{"compound": "Sc3As2Te", "space_group": "#194", "method": "r²SCAN", "cell volume per atom [Å^3/atom]": 22}
{"compound": "hcp Hf", "space_group": "#194", "expt.": "volume 22.35 Å³/atom (diffraction)", "method": "r²SCAN", "cell volume per atom [Å^3/atom]": 22}
{"compound": "B21O24N5", "space_group": "C2", "method": "HSE06", "cell volume per atom [Å^3/atom]": 20}
{"compound": "AlLi", "space_group": "#51", "method": "r²SCAN", "cell volume per atom [Å^3/atom]": 16}
{"compound": "Ta2Au3Cu3Se8", "space_group": "#160", "method": "HSE06", "cell volume per atom [Å^3/atom]": 31}
{"compound": "Mg5CuO6", "space_group": "#12", "method": "r²SCAN+U", "cell volume per atom [Å^3/atom]": 9}
{"compound": "NaNbO2", "space_group": "P63/mmc", "expt.": "volume 11.01 Å³/atom (diffraction)", "method": "r²SCAN", "cell volume per atom [Å^3/atom]": 11}
{"compound": "AlScO3", "space_group": "#61", "expt.": "AlScO3 (Pnma): volume 9.30 Å³/atom (293 K, diffraction)", "method": "r²SCAN", "cell volume per atom [Å^3/atom]": 12}
{"compound": "Cu2Pb5Se6", "space_group": "#99", "method": "HSE06", "cell volume per atom [Å^3/atom]": 27}
{"compound": "ordered YGa0.5Al2.5", "space_group": "#123", "method": "GGA-PBEsol", "cell volume per atom [Å^3/atom]": 19}
{"compound": "HgW2Re4Se8", "space_group": "P-1", "method": "HSE06", "cell volume per atom [Å^3/atom]": 21}
{"compound": "Ti2GaMg2Lu3O12", "space_group": "#142", "method": "r²SCAN", "cell volume per atom [Å^3/atom]": 12}
{"compound": "IrTaO4", "space_group": "P-421m", "method": "r²SCAN", "cell volume per atom [Å^3/atom]": 11}
{"compound": "Ge4Se", "space_group": "#71", "method": "r²SCAN", "cell volume per atom [Å^3/atom]": 25}
{"compound": "beta-PtI2", "method": "r²SCAN", "cell volume per atom [Å^3/atom]": 35}
{"compound": "AlCdSbTe", "space_group": "#160", "method": "r²SCAN+rVV10", "cell volume per atom [Å^3/atom]": 32}
{"compound": "MoN2H2", "space_group": "#194", "method": "r²SCAN+rVV10", "cell volume per atom [Å^3/atom]": 8}
{"compound": "Bi6MoO12", "space_group": "R-3", "method": "r²SCAN", "cell volume per atom [Å^3/atom]": 15}
{"compound": "NbTa2B3O12", "space_group": "#141", "method": "r²SCAN", "cell volume per atom [Å^3/atom]": 9}
{"compound": "Ti3C2O2", "space_group": "R-3m", "method": "r²SCAN", "cell volume per atom [Å^3/atom]": 11}
{"compound": "Ti5MgO8", "space_group": "#216", "method": "r²SCAN", "cell volume per atom [Å^3/atom]": 11}
{"compound": "Ga8MoNb", "space_group": "#221", "method": "r²SCAN", "cell volume per atom [Å^3/atom]": 21}
{"compound": "Zr2LiN2Cl2", "space_group": "#166", "method": "rev-vdW-DF2", "cell volume per atom [Å^3/atom]": 16}
{"compound": "BeSiS3", "space_group": "#111", "method": "r²SCAN", "cell volume per atom [Å^3/atom]": 19}
{"compound": "MgNiPdSb", "space_group": "P4/nmm", "method": "r²SCAN", "cell volume per atom [Å^3/atom]": 16}
{"compound": "W2HgSmO8", "space_group": "#14", "method": "r²SCAN+rVV10", "cell volume per atom [Å^3/atom]": 16}
{"compound": "GaSiSe3", "space_group": "#148", "method": "rev-vdW-DF2", "cell volume per atom [Å^3/atom]": 23}
{"compound": "Be2PoTe", "space_group": "#160", "method": "r²SCAN+rVV10", "cell volume per atom [Å^3/atom]": 24}
{"compound": "RuSi", "space_group": "F-43m", "method": "HSE06+D3", "cell volume per atom [Å^3/atom]": 17}
{"compound": "LaRu2Si2", "space_group": "I4/mmm", "method": "r²SCAN", "cell volume per atom [Å^3/atom]": 18}
{"compound": "CoTa4Si", "space_group": "#97", "method": "r²SCAN", "cell volume per atom [Å^3/atom]": 16}
{"compound": "RhNiO3", "space_group": "#148", "method": "r²SCAN", "cell volume per atom [Å^3/atom]": 10}